Simulation summary

r2SCAN gives ZrMnSb2 [P-3m1, no. 164] a density of states at the Fermi energy including spin-orbit interaction of 0.36 per eV per atom. r2SCAN gives La2Ta3O8S2 [Pnnm, no. 58] a volume of 14.9 Å³ per atom. r2SCAN gives Ti5Fe3 [P4/mmm, no. 123] a resistivity–mean free path product along the worst axis of 28.9 ×10⁻¹⁶ Ω m² and a transport spin polarization of 0.0 %. r2SCAN gives Ti2MoSn [P4/mmm] a resistivity–mean free path product along the worst axis of 20.3 ×10⁻¹⁶ Ω m². r2SCAN gives NiIr3 [P4/mmm, no. 123] a D(E_F) of 0.95 per eV per atom. r2SCAN predicts that Mn8Si [Fmm2] has a volume of 13.5 Å³ per atom. r²SCAN+U gives TlMn(PO4)2 [R-3, no. 148] a density of states at the Fermi energy including spin-orbit interaction of 0.26 per eV per atom. r2SCAN gives TaV5Mo6 [Immm] a Ta 5d orbital occupancy per atom of 4.0, a band center ε_5d − E_F of occupied Ta states of -2.28 eV, a V 3d orbital occupancy per atom of 3.9, a band center ε_3d − E_F of occupied V states of -1.57 eV, a Mo 4d orbital occupancy per atom of 5.4 and a band center ε_4d − E_F of occupied Mo states of -2.12 eV. r²SCAN+rVV10 predicts that AuZrF6 [P-1, no. 2] has a hole effective mass at 3° from the c axis of 16 m_0. r2SCAN predicts that Ni9Pt2Cu [P4/mmm, no. 123] has a compression modulus of 216 GPa. r²SCAN+rVV10 gives LaAlTe3 [C2/m] a NN Al–Te separation of 2.58 angstrom and a NN La–Te separation of 3.29 angstrom. r2SCAN gives Sr2PdPt4Ga3 [P-4m2, no. 115] a heat of formation of -0.85 eV per atom. r2SCAN gives SrPdGa2 [R-3m, no. 166] a D(E_F) of 0.54 per eV per atom. r2SCAN gives Sr2PdTeO6 [C2/m, no. 12] an O 2p orbital occupancy per atom of 5.1 and a mean energy of the filled oxygen 2p states measured from the valence band edge of -3.06 eV. r2SCAN predicts that Sb4O5Br2 [P2_1/c, no. 14] has a B/G ratio of 1.90, a P-wave velocity V_P of 3.26 km/s, a v_t of 1.81 km/s, a mean acoustic wave velocity of 2.02 km/s, a Θ_D of 217 K and a glass limit of κ_lat of 0.50 W/(m K). r2SCAN gives KSrBe2(BO3)2F [P6_3/m, no. 176] a single-crystal elastic constant C11 of 228 GPa, a single-crystal elastic constant C12 of 79.9 GPa, a single-crystal elastic constant C13 of 59.0 GPa, a single-crystal elastic constant C33 of 127 GPa and a single-crystal elastic constant C44 of 27.0 GPa. r2SCAN gives Hf2CSe [P6_3/mmc, no. 194] a single-crystal elastic constant C11 of 311 GPa, a single-crystal elastic constant C12 of 86.4 GPa, a single-crystal elastic constant C13 of 98.6 GPa, a single-crystal elastic constant C33 of 330 GPa and a single-crystal elastic constant C44 of 135 GPa. HSE06 gives BaSrP2O7 [Pnma] a calculated energy gap of 6.99 eV. HSE06 predicts that CdI2-type titanium(IV) telluride has a calculated band gap including spin-orbit coupling of 0.00 eV. When TiTe2 (P-3m1) is measured, the band gap is 0 eV (metallic, no gap). r2SCAN gives ordered Ba0.25Ca0.75Pd2 [P3m1, no. 156] a reflectance at 450 nm of 51 %, a reflectance at 550 nm of 52 %, a reflectance at 633 nm of 51 % and a reflectance at 650 nm of 51 %. r2SCAN gives Zr3Si [Pnma, no. 62] a N_4d(E_F) of Zr in states/(eV·Zr atom) of 0.95 and a N_3p(E_F) of Si in states/(eV·Si atom) of 0.13. r2SCAN gives SrAg3Si [P4/nmm, no. 129] an unscreened intraband plasma energy of 4.75 eV, a lowest bare plasma energy over all polarisations of 4.16 eV, a lowest plasmon energy of 8.15 eV, a localized surface plasmon resonance quality factor −ε_1/ε_2 at 633 nm of 0.16, a solar absorptance of an opaque sample of 40 % and a luminous transmittance of a 10 nm thick film of 25 %. r2SCAN predicts that SrIn2 [Imma, no. 74] has a ħω_p of 2.95 eV, a Fermi-surface rms average of v_F of 6.00 ×10⁵ m/s, a ρ·λ of 36.4 ×10⁻¹⁶ Ω m², a lowest Drude plasma frequency of 2.34 eV, a largest principal value of ω_p of 3.53 eV and a resistivity scaling figure of merit ρλ for the best axis of 27.2 ×10⁻¹⁶ Ω m². r²SCAN+rVV10 gives MnZrSe4 [C2/m] a G of 18.1 GPa, a Young's modulus (Y) of 46.0 GPa, a ν of 0.27, a mass density of 5.45 g/cm^3, a bulk modulus B of 27.1 GPa and a universal anisotropy of 3.2.